Computed values

PBE gives a sheet of Ta2SiSe2 (on the lattice of Ta2SiS2) a vacuum work function of 4.73 eV.

PBE predicts that a two-dimensional crystal of MoS3 (uniaxial strain of +0.75% parallel to the shortest primitive vector) (remark: doubtful: the cells may differ in a second way, such as a distortion that only some of them made, so their differences needn't come from the stated change) has an E_vac − E_CBM of 5.39 eV.

PBEsol gives In4GeO8 [C2/m] a formation energy from the elements of -1.59 eV atom⁻¹.

PBE predicts that Cu6STeCl2 [C2] has a theoretical density of 5.429 g cm⁻³, a ⟨d_NN⟩ of 2.321 Å, a lattice parameter along the a axis of 6.501 Å, a b of 6.494 Å, a cell length c of 8.867 Å and a lattice angle β of the conventional cell of 91.53 degrees.

PET-MAD-S 1.6 (machine-learned potential) gives Al4P3As [Amm2] a cell volume per atom of 21.1 Å³/atom.

LDA (VWN) gives InS [P63/mmc] (started as NiAs type) a N(E_F) of 0.315 states/eV per atom and a Fermi-surface average of v_F of 7.401 10⁵ m/s.

PBE gives Si3As4 [I-43d] a min. optical phonon freq. at Γ (imag. as negative) of 60.17 cm⁻¹.

MACE-MPA-0 (machine-learned potential) gives ScPb2SbO6 [P4/mmm] (-3% uniaxial strain along [110]) an elastic strain energy of 9.252 meV per atom and a uniaxial tensile stress (negative in compression) of -7.447 GPa.

HSEsol gives HfZrSi2O8 [Pmmm] a calculated E_g of 3.40 eV.

r²SCAN gives LuYAl2O6 [R32] (remark: doubtful: it includes the strain energy of another functional's geometry) a formation energy from the elements of -3.64 eV atom⁻¹.

PET-OMat-S (machine-learned potential) predicts that Na2NiCoAs2 [P-4m2] (-2.25% biaxial (110) strain at constant perpendicular cell length) has an elastic strain energy of 6.040 meV per atom and an average of the two in-plane principal stresses (tension taken as positive) of -2.572 GPa.

PBEsol gives Ru3Rh2Al5 [P4/mmm] (-1% isotropic strain within the (100) plane) a cell length c of 14.73 Å, a theoretical density of 8.226 g cm⁻³, a ⟨d_NN⟩ of 2.556 Å, a distance from rhodium to the closest atom in its first coordination shell of 2.585 Å, a maximum distance from Rh to its first-shell neighbors of 2.585 Å and a (100) out-of-plane strain of 0.886 %.

LDA gives RuMo2Si6 [P-3m1] (at the lattice parameters of RuCo2Si6) a calculated E_g of 0.00 eV.

Experiment gives Ni (bcc, Im-3m) a saturation moment per atom of 0.52 μB (film, grown on GaAs(100), thickness up to 3.5 nm). PBE predicts that Ni [Im-3m] has a total magnetic moment per atom of 0.56 μB per atom.

PW91 predicts that SrV2C2 [P4mm] (no spin) has a DOS within ~0.4 eV of E_F of 0.730 states/eV per atom.

PBEsol predicts that MgScGaSnN4 [Pm] (remark: doubtful) has a mean electronic dielectric constant ε_∞ of 6.372.

PBEsol predicts that WTiV2Si4 [Pmm2] (-1.5% biaxial strain in the (100) plane) has a DOS within ~0.2 eV of E_F of 0.474 states/eV per atom, an elastic strain energy of 4.155 meV per atom and an average of the two in-plane principal stresses (tension taken as positive) of -3.252 GPa.

PBEsol predicts that Ta2N2PI [Pc] (remark: doubtful: it includes the strain energy of another functional's geometry) has a formation energy from the elements of -0.65 eV atom⁻¹.

PBEsol gives B3 HfN (+1% isotropic strain within the (110) plane) a DOS within ~0.2 eV of E_F of 0.323 states/eV per atom, a Fermi-surface average of v_F of 7.419 10⁵ m/s, an elastic strain energy of 2.835 meV per atom and an average of the two in-plane principal stresses (tension taken as positive) of 3.435 GPa.

optB88-vdW predicts that Al2B4N5P [P3m1] (remark: doubtful: it includes the strain energy of another functional's geometry) has a formation energy from the elements of -0.87 eV atom⁻¹.

HSE06@PBE gives PbMgSSe [R3m] (under 2 GPa pressure) (remark: doubtful: the step to a band edge, which was taken from another method's bands, may not hold here) a calculated E_g of 2.34 eV.

WC predicts that Zr2WVN4 [Cm] has a DOS within ~0.2 eV of E_F of 0.415 states/eV per atom.

EAM (force field) predicts that CoCu [R-3m] (under 10 GPa pressure) has an enthalpy difference with respect to the Cmmm structure of -54.22 meV per atom.

Experimentally, unstrained FeAs (MnP type, Pnma) has an ordered moment of 0.5 μB (for Fe, double-helical magnetic order). LDA predicts that MnP-type FeAs (+2.4% isotropic strain within the (010) plane) (remark: doubtful: the smearing may have much effect on the result) has a highest spin moment of any atom of 0.999 μB.

PBE predicts that KLaZr2O6 [I-42m] has an electron effective mass m* of 1.81 m_0.

PET-OMat-S+D3(BJ) (machine-learned potential) gives Ga3PAs2 [P6_3mc] a cell volume per atom of 22.0 Å³/atom.

SevenNet-l3i5 (machine-learned potential) predicts that WTiCN [P-3m1] (+1.5% isotropic strain within the (0001) plane) has an elastic strain energy of 8.224 meV per atom and an average of the two in-plane principal stresses (tension taken as positive) of 8.330 GPa.

PBE gives PtCu2Ga2 [R3m] a theoretical density of 10.52 g cm⁻³, a ⟨d_NN⟩ of 2.614 Å, a lattice parameter along the a axis of 2.859 Å, a cell length c of 30.89 Å and a ⟨d_NN⟩ (Ga site, 12-fold coordination) of 2.742 Å.

PBE predicts that DyFe3Ge2 [P6/mmm] has a cell volume per atom of 15.2 Å³/atom.

PBE gives Hf2ZrSiS8 [Cm] a theoretical density of 4.281 g cm⁻³, a ⟨d_NN⟩ of 2.371 Å, a lattice parameter along the a axis of 21.12 Å, a b of 3.716 Å, a cell length c of 7.245 Å and a lattice angle β of the conventional cell of 90.34 degrees.

Experiment gives unstrained GaN (P63mc) a volume of 11.52 Å³/atom (diffraction). PET-MAD-S 1.6 (machine-learned potential) gives zinc-blende GaN [F-43m] (+3% isotropic strain within the (001) plane) a cell volume per atom of 11.7 Å³/atom.

rSCAN gives TiOsP [P-62m] (-1% isotropic strain within the (10-10) plane) (remark: doubtful: the average over energy may be far from the value at the Fermi level itself, and can even change the other way) a DOS within ~0.2 eV of E_F of 0.658 states/eV per atom.